Calculated properties

CdZn2Mg3S3Se3 (P31m) | PBE+D3(BJ) | volume per atom: 23.4 Å³/atom
Ge5Si3 (P3m1) | GGA-PBEsol | a-axis length: 3.943 angstrom | lattice parameter c: 12.94 angstrom
Ag2KSbTe4 (I-42m), (100) facet, 7.3 Å thick layer | GGA-PBEsol | ionization potential (IP): 4.18 eV
Si (silicon) | PET-OMAD-S (machine-learned potential) | volume per atom: 20.1 Å³/atom [expt.: volume 20.02 Å³/atom (diffraction)]
Mg3P2 (P-3m1), (11-20) surface, 12.4 Å film | LDA (remark: doubtful: it includes the strain energy of another functional's geometry) | specific surface energy: 1.02 J m-2
CdHgZn2S4 (P3m1), As substituting for S (next to 1 Hg and 3 Zn), under +2.4% of biaxial strain in the (0001) plane, 25% As | PW91 | calculated energy gap between occupied and unoccupied states: 0.000 eV
AlN (aluminum nitride), (10-10) facet, 16.3 Å thick layer | HSE06@PBE | calculated bandgap: 3.98 eV [expt.: bulk AlN (P63mc): band gap 6.02 eV]
ZrNI (R-3m), sheet, 1 layer | optB88-vdW | electron affinity: 4.70 eV
FeB-type titanium monoboride, Sc incorporated on the Ti sublattice (Sc_Ti), 1 out of 16 | r²SCAN | substitution energy E_sub: 1.13 eV
Na3AsS4 (sodium thioarsenate) (I-43m), (001) facet, 17.5 Å thick layer | GGA-PBEsol | avg. NN distance rNN: 2.436 angstrom | slab thickness d between the centres of the outermost atoms: 16.61 angstrom | minimum interatomic distance: 2.177 angstrom
Sr2CN2Cl2 (C2/m), (100) facet, 9.5 Å thick layer | HSE06@PBE | calculated minimum direct band gap: 4.512 eV
CdHgTe2 (P3m1), (11-20) surface, 6.9 Å film | GGA-PBEsol | calculated bandgap: 1.43 eV
Al3Ga (C2/m), (010) facet, 8.8 Å thick layer | GGA-PBE | D(E) averaged from about 0.2 eV below to about 0.2 eV above EF: 0.434 states/eV per atom
MgSiP2 (magnesium silicon phosphide) (Pna21), (010) facet, 8.1 Å thick layer | r2SCAN+rVV10 | electron affinity: 4.02 eV
MgPb3 (P-6m2), (11-20) surface, 7.0 Å film | GGA-PBEsol | work function Φ: 3.68 eV
Al3Cu4AgPt2 (Cm), (010) facet, 4.2 Å thick layer | GGA-PBE (remark: doubtful) | D(E) averaged from about 0.2 eV below to about 0.2 eV above EF: 0.337 states/eV per atom